DFT results

Task: estimate the r2SCAN+U result for NiFeO2(OH)2 in Cc, #9.
Answer: largest atomic magnetic moment 3.92 μB, saturation magnetisation μ_0M_s 0.18 T and energy by which FM order is favored over the best competing order -60 meV per magnetic atom

Q: What does r2SCAN meta-GGA give for CaCu3Ge4O12 in Im-3, #204?
A: The largest atomic magnetic moment is 0.68 μB, the saturation magnetisation μ_0M_s is 0.19 T and the energy by which FM order is favored over the best competing order is 1 meV per magnetic atom.
As measured, it has an ordered moment of 1.1 μB (polycrystal, for Cu, 5 K, SQUID saturation magnetization per Cu).

Task: estimate the r2SCAN meta-GGA result for Y5Ge in Pnma, #62.
Answer: largest atomic magnetic moment 0.37 μB, saturation magnetisation μ_0M_s 0.17 T and absolute DOS spin polarization at E_F 4 %

Q: What does r2SCAN+U give for BeMn3O4 in P-43m, #215?
A: The largest atomic magnetic moment is 3.98 μB, the saturation magnetisation μ_0M_s is 0.00 T and the energy by which FM order is favored over the best competing order is -199 meV per magnetic atom.

Q: What does r2SCAN+U give for SnMoO4 in I4_1md, #109?
A: The largest atomic magnetic moment is 1.17 μB, the saturation magnetisation μ_0M_s is 0.33 T and the energy by which FM order is favored over the best competing order is 12 meV per magnetic atom.

Q: What does r2SCAN+U give for MnTaO4 in I4_1md, #109?
A: The largest atomic magnetic moment is 3.41 μB, the saturation magnetisation μ_0M_s is 0.69 T and the energy by which FM order is favored over the best competing order is 14 meV per magnetic atom.

Q: What does HSE06 hybrid DFT give for LaCuO3 in Pm-3m?
A: The largest atomic magnetic moment is 0.98 μB and the saturation magnetisation μ_0M_s is 0.00 T.

Task: estimate the r2SCAN+U+rVV10 result for CoSnO4 in P2/m, #10.
Answer: largest atomic magnetic moment 0.95 μB, saturation magnetisation μ_0M_s 0.00 T and energy by which FM order is favored over the best competing order -8 meV per magnetic atom

Task: estimate the r2SCAN+U result for Lu2CuO4 in I4/mmm, #139.
Answer: largest atomic magnetic moment 0.57 μB, saturation magnetisation μ_0M_s 0.00 T and energy by which FM order is favored over the best competing order -176 meV per magnetic atom

Task: estimate the r2SCAN+U+rVV10 result for VO2(M1) (remark: the magnetic order is undecided).
Answer: largest atomic magnetic moment 0.82 μB, saturation magnetisation μ_0M_s 0.40 T and energy by which FM order is favored over the best competing order 0.3 meV per magnetic atom

Task: estimate the r2SCAN+rVV10 result for CeScCdH7 in Immm, #71.
Answer: largest atomic magnetic moment 0.85 μB, saturation magnetisation μ_0M_s 0.00 T and energy by which FM order is favored over the best competing order -4 meV per magnetic atom

Task: estimate the r2SCAN+U result for CuCoB2O5 in P-1, #2.
Answer: largest atomic magnetic moment 2.62 μB, saturation magnetisation μ_0M_s 0.00 T and energy by which FM order is favored over the best competing order -4 meV per magnetic atom